First-principles data

Within DFT-PBEsol, Na$_3$BrI$_2$ [P1] (P1-ordered, unlike-pair fraction 50%) is found to have an energy per atom referenced to the Imm2 atomic arrangement of 1.633 meV per atom. Within SevenNet-0 (machine-learned potential), Ru$_5$Co [Cmmm] is found to have a volume per atom of 14 Å^3/atom. Within hybrid DFT (HSE06), Ag4Cd2SiGeS8 [Pm] (+2% biaxial strain in the (001) plane) is found to have a volume per atom of 23 Å^3/atom. rock-salt ScSb [Fm-3m] was studied in HISS, where its bulk elastic modulus equals 73 GPa. In the lab, ScSb (Fm-3m) shows a bulk modulus of 58 GPa (powder, synchrotron X-ray diffraction under pressure). InAlS$_2$ [C2/m] was studied in r2SCAN+rVV10, where its minimum distance from In to any other atom equals 2.707 Å. Within hybrid DFT (HSE06), Ca$_2$ZnSeO$_6$ [R-3] is found to have a volume per atom of 11 Å^3/atom. Ta3HfO8 [I4/mmm] was studied in DFT-PBEsol, where its volume per atom equals 10 Å^3/atom. Ba$_2$AuCuAs$_2$ [P-6m2] was studied in HSE03, where its calculated band gap E$_g$ equals 0.0 eV. Within EAM (force field), TaNiCo$_2$ [P4/mmm] is found to have a softest optical mode frequency at q = 0 (negative if unstable) of 153.6 cm⁻¹. Within DFT-PBEsol, TiVMo2O6 [R3] (+1% uniaxial strain along [0001]) (remark: doubtful) is found to have a magnetization M of 0.1 μB per atom. Within hybrid DFT (HSE06), SrMgZnF$_6$ [P312] (biaxially strained by +0.5% in the (0001) plane) is found to have a volume per atom of 14 Å^3/atom. Cu$_5$Fe [Cmmm] was studied in PET-OMat-S (machine-learned potential), where its softest optical mode frequency at q = 0 (negative if unstable) equals 150.5 cm⁻¹. Within hybrid DFT (HSE06), Ti$_2$Sb [P6$_3$/mmc] is found to have a single-crystal elastic constant C33 of 299.0 GPa, a single-crystal elastic constant C44 of 27.44 GPa, a Poisson's ratio (Voigt–Reuss–Hill average) of 0.372, a longitudinal sound velocity v$_l$ (polycrystalline) of 5.107 km/s, an aggregate shear-wave velocity V$_S$ of 2.302 km/s and an elastic-constant Debye temperature T$_D$ of 295.9 K. BaSeCl [Immm] was studied in PET-MAD-S 1.6 (machine-learned potential), where its softest optical mode frequency at q = 0 (negative if unstable) equals 54.59 cm⁻¹. Nb$_{10}$W [C2/m] was studied in MACE-MPA-0 (machine-learned potential), where its volume per atom equals 18 Å^3/atom. Co$_9$ZnGa$_2$ [P4/mmm] (pressure: 8 GPa) was studied in PET-OMat-S (machine-learned potential), where its volume per atom equals 11 Å^3/atom. Within rigid-ion Morse (force field), Zn2SiO4 [I-42d] (-1% uniaxial strain along [001]) is found to have a volume per atom of 11 Å^3/atom. In experiments on unstrained Zn2SiO4 (R-3), the volume is 12.46 Å³/atom (diffraction). LiHfRhSn [F-43m] was studied in M06-SX, where its calculated band gap E$_g$ equals 2.0 eV. IrRh$_2$Co$_2$Pt$_3$ [Fmmm] (lattice fixed to that of IrRh$_2$Co$_2$Ni$_3$) was studied in PBEsol+DMFT, where its long-time d-shell moment in the paramagnet (maximum over sites) equals 0.680 μB, its largest instantaneous d-shell moment m$_{inst}$ equals 1.589 μB and its quasiparticle mass enhancement 1/Z equals 1.519. Within PET-MAD-S 1.6 (machine-learned potential), CsLiCdF$_6$ [P-31c] is found to have a single-crystal elastic constant C44 of 12.18 GPa, a Poisson's ratio (Voigt–Reuss–Hill average) of 0.312, a longitudinal sound velocity v$_l$ (polycrystalline) of 3.187 km/s, an aggregate shear-wave velocity V$_S$ of 1.666 km/s and an elastic-constant Debye temperature T$_D$ of 210.8 K. Within PET-OMat-S (machine-learned potential), Fe$_2$S$_3$N [C2/m] (C2/m-ordered, unlike-pair fraction 50%) is found to have a Voigt–Reuss–Hill shear modulus of 130.7 GPa, a Young's modulus (Voigt–Reuss–Hill average) of 315.6 GPa, a highest Γ-point phonon frequency of the simulation cell of 561.9 cm⁻¹, an energy per atom referenced to the Pm atomic arrangement of -19.65 meV per atom, a Poisson's ratio (Voigt–Reuss–Hill average) of 0.207 and a longitudinal sound velocity v$_l$ (polycrystalline) of 8.322 km/s. CaY$_3$In$_8$ [R3m] was studied in revTPSS, where its DOS within ~0.4 eV of E$_F$ equals 0.556 states/eV per atom. Within DFT (r2SCAN), Rh3PtAl4 [Pmmm] is found to have a density of 9.390 g/cc, a mean NN distance of 2.584 Å, a cell parameter a of 3.203 Å, a lattice parameter b of 4.108 Å, a cell parameter along the c axis of 8.220 Å and a mean radius of the first coordination shell around the rhodium site of 2.734 Å. Sc6SeTe8 [P3m1] (+2% biaxial strain in the (0001) plane) was studied in revPBE0, where its calculated smallest direct gap equals 2.509 eV. Within SevenNet-l3i5 (machine-learned potential), VNi$_2$Si [P2$_1$/m] is found to have a bulk elastic modulus of 173 GPa. Ca$_2$IrGaO$_6$ [C2/m] was studied in DFT (r2SCAN) (remark: doubtful: two programs disagree under PBEsol), where its DOS within ~0.2 eV of E$_F$ equals 0.377 states/eV per atom and its spin polarization ratio near the Fermi energy equals -98.38 %. Within DFT-PBEsol, Al4Cu2WNb [C2] is found to have a volume per atom of 14 Å^3/atom. Within DFT-PBEsol, W$_2$As$_3$ [C2/m] is found to have a DOS within ~0.2 eV of E$_F$ of 0.373 states/eV per atom. Within PET-OMat-S (machine-learned potential), Co$_6$HfGe$_4$ [P-6m2] is found to have a volume per atom of 13 Å^3/atom. Within MACE-MPA-0 (machine-learned potential), SrIn$_5$O$_8$ [F-43m] is found to have a Voigt–Reuss–Hill shear modulus of 33.02 GPa, a Young's modulus (Voigt–Reuss–Hill average) of 90.21 GPa, a single-crystal elastic constant C11 of 144.6 GPa, a single-crystal elastic constant C12 of 96.28 GPa, a single-crystal elastic constant C44 of 40.72 GPa and a Poisson's ratio (Voigt–Reuss–Hill average) of 0.366. Within DFT-PBEsol, CrCoFe6Pt2Ni6 [Cm] (remark: doubtful) is found to have a density of 10.81 g/cc, a mean NN distance of 2.483 Å, a cell parameter a of 10.12 Å, a lattice parameter b of 5.040 Å, a cell parameter along the c axis of 8.734 Å and a lattice angle β of the conventional cell of 125.0 degrees. Within MACE-MPA-0 (machine-learned potential), Ba$_2$ZrSnO$_6$ [P4/mmm] is found to have a single-crystal elastic constant C44 of 77.30 GPa, a Poisson's ratio (Voigt–Reuss–Hill average) of 0.255, a longitudinal sound velocity v$_l$ (polycrystalline) of 6.251 km/s, an aggregate shear-wave velocity V$_S$ of 3.583 km/s and an elastic-constant Debye temperature T$_D$ of 480.0 K.